Calculated properties

Q: What does PET-OMat-S (machine-learned potential) give for MnNiGa [P63/mmc]?
A: The atomic volume is 12.7 Å³/atom.

Q: What does r2SCAN meta-GGA give for GeLi2RaSe4 [I-42m] (biaxially strained by +1.6% in the (001) plane)?
A: The atomic volume is 27.4 Å³/atom.

Q: What does r²SCAN+D3(BJ)-ATM give for GeO6SrTe [P312]?
A: The atomic volume is 13.4 Å³/atom.
Experimentally, it has a volume of 13.34 Å³/atom (diffraction).

Task: estimate the DFT-LDA result for Ag3NaSe4Zr [P-43m] (biaxially strained by +2% in the (111) plane).
Answer: atomic volume 26.1 Å³/atom